{"compound": "TiO₂-II", "space_group": "Pbcn, orthorhombic", "system": "Mn incorporated on the Ti sublattice, 1/8 substitution", "method": "DFT (LDA)", "calculated widest gap near the Fermi level [eV]": 1.281, "calculated gap between filled and empty levels [eV]": 1.281, "measured": "TiO2 (Pbcn): optical gap = 3.18 eV (nanostructure, roughly, taken as an indirect gap, at an unstated temperature, by EELS and diffuse reflectance, on a nanocrystalline powder)"}
{"compound": "HgK₂Cs₂As₂", "space_group": "R-3m, rhombohedral", "system": "neutral missing Cs atom, 28-atom supercell", "method": "DD-r2SCANH", "remark": "doubtful: the k-mesh, or the interpolation on it, may be too coarse", "calculated widest gap near the Fermi level [eV]": 1.061}